Calculated properties

Compound & Space group & Case & Functional & Remark & Result & measured \\
\hline
ordered Sn₀.₅Ge₀.₅O₂ & Cmmm, No. 65 & - & DFT (LDA) & - & computed energy band gap 1.2 eV & - \\
MgZnSSe & P4/mmm & - & DFT (PBEsol) & doubtful & DOS within ~0.2 eV of EF 0.097 states/eV per atom & - \\
ordered KHg₀.₅Zn₀.₅As & P-6m2, No. 187 & - & DFT (LDA) & without LO-TO splitting & ω_max(Γ) 220 1/cm & - \\
CsAsBr₄ & Cmmm, No. 65 & - & PET-OMAD-S (machine-learned potential) & - & V/N 40 Å^3/atom & - \\
H₂CdO₂ & Cm, No. 8 & +2% strain applied along the [100] axis & DFT (LDA) & - & total energy per atom referenced to zero strain 0.373 meV per atom; longitudinal stress in uniaxial tension (+) or compression (−) 0.769 GPa & - \\
IrRu & R-3m, No. 166 & - & optB88-vdW & doubtful: it includes the strain energy of another functional's geometry & formation enthalpy 0.0 eV per atom & - \\
ZnSiN₂ & R3m, No. 160 & biaxially strained by +1% in the (0001) plane & PBE0@PBE & - & computed direct gap Eg,dir 2.648 eV & - \\
LiBr & - & free-standing 2D crystal & hybrid DFT (HSE06) & - & computed direct gap Eg,dir 6.638 eV & - \\
tetragonal K2SnCl6 & P4/mnc & +1.5% uniaxial strain along [001] & rSCAN & doubtful & hole effective mass mh* harmonically averaged over directions 2.154 m₀ & - \\
ordered CdS₀.₇₅Se₀.₂₅ & P3m1, No. 156 & - & DFT (r2SCAN) & - & length of lattice vector a 4.210 Å; unit-cell edge length c 13.71 Å; crystallographic density Dx 4.931 g/cm³; average nearest-neighbor distance 2.562 Å & - \\
Na2TaNbO6 & R3 & - & DFT (LDA) & doubtful: it includes the strain energy of another functional's geometry & formation enthalpy -3.0 eV per atom & - \\
Pb₃Ba & R-3m, No. 166 & +2% strain applied along the [0001] axis & DFT (LDA) & - & length of lattice vector a 7.149 Å; unit-cell edge length c 25.69 Å; crystallographic density Dx 9.973 g/cm³; average nearest-neighbor distance 3.343 Å; shortest Ba–neighbor distance in the first coordination shell 3.575 Å; longest center-to-vertex distance in the Ba coordination polyhedron 3.647 Å & unstrained Pb3Ba (Mg3In type, R-3m): density = 9.62 g/cm³ (single crystal, X-ray density, single-crystal X-ray diffraction); unstrained Pb3Ba (hR9, R-3m): a = 7.287, c = 25.77 Å \\
C15 Al₂Sc & - & biaxially strained by +1.5% in the (001) plane & DFT (PBEsol) & - & DOS within ~0.2 eV of EF 0.622 states/eV per atom; total energy per atom referenced to zero strain 5.375 meV per atom; half-trace of the in-plane stress tensor (compression negative) 3.111 GPa & - \\
Ni₆PtCo & P4/mmm, No. 123 & - & EAM (force field) & - & V/N 11 Å^3/atom & - \\
ordered Si₀.₅Ge₀.₅ & Ama2, No. 40 & -1.6% strain applied along the [100] axis & Tersoff (force field) & - & total energy per atom referenced to zero strain 2.459 meV per atom; longitudinal stress in uniaxial tension (+) or compression (−) -2.285 GPa & - \\
CdZn3S2Te2 & P-4m2 & -0.8% biaxial strain in the (001) plane & DFT (PBE) & - & length of lattice vector a 4.153 Å; unit-cell edge length c 11.96 Å; crystallographic density Dx 5.055 g/cm³; average nearest-neighbor distance 2.519 Å; shortest S–neighbor distance in the first coordination shell 2.414 Å; longest center-to-vertex distance in the S coordination polyhedron 2.423 Å & - \\
PbLi₈O₆ & R-3, No. 148 & -1.6% strain applied along the [0001] axis & DFT (PBE) & - & CBM effective mass 0.71 m₀ & - \\
ReMoS2Se2 & R3m & - & r2SCAN+rVV10 & doubtful: it includes the strain energy of another functional's geometry & formation enthalpy -0.6 eV per atom & - \\
MnHgSi & F-43m, No. 216 & in the unit cell of AuMnSi & DFT (r2SCAN) & - & computed energy band gap 0.0 eV & - \\
Ge₂Bi₂Te₅ & R3m, No. 160 & - & PBE0 & - & computed direct gap Eg,dir 0.897 eV & - \\
SnS2 & - & sheet, +1.5% biaxial strain in its plane & PET-OMat-S (machine-learned potential) & - & frequency of the lowest Γ-point optical mode (negative values denote imaginary frequencies) 185.2 1/cm & - \\
TiSiO₄ & P2, No. 3 & +3% strain applied along the [001] axis & DFT (PBEsol) & - & V/N 16 Å^3/atom & - \\
ordered AlP₀.₂₅As₀.₅Sb₀.₂₅ & I-42m, No. 121 & - & DFT (PBEsol) & - & computed energy band gap 1.1 eV & - \\
NiCu2Al3 & Fmm2 & - & vdW-DF-C09 & - & DOS within ~0.2 eV of EF 0.441 states/eV per atom & - \\
ordered PtGe₀.₂₅Si₀.₇₅ & Cmc2₁, No. 36 & biaxially strained by +1% in the (001) plane & DFT (PBE) & - & V/N 16 Å^3/atom & - \\
NaBiF2Br2 & P4mm & +1% biaxial strain in the (001) plane & hybrid DFT (HSE06) & - & computed energy band gap 2.5 eV & - \\
TaSe₂ & - & free-standing 2D crystal & PET-OMat-S (machine-learned potential) & - & formation enthalpy -0.8 eV per atom & - \\
MnSrOTe & Cmcm, No. 63 & - & DFT (PBE) & - & DOS within ~0.2 eV of EF 0.293 states/eV per atom; spin polarization around the Fermi energy -14.31 %; largest single-site spin moment (m_max) 3.842 μB & - \\
ordered Ba₀.₅Sr₀.₅ZrO₃ & Pmm2, No. 25 & -1.5% strain applied along the [010] axis & rigid-ion Morse (force field) & doubtful & V/N 14 Å^3/atom & - \\
WO3 & Imma & - & PET-OMAD-S (machine-learned potential) & - & V/N 14 Å^3/atom & WO3 (P21/c): volume = 13.22 Å³/atom (diffraction) \\
Mo₆C₅ & C2/m, No. 12 & - & PET-OMat-S (machine-learned potential) & - & V/N 11 Å^3/atom & - \\
Sn₃MgO₄ & Amm2, No. 38 & - & DFT (r2SCAN) & - & computed direct gap Eg,dir 2.512 eV & - \\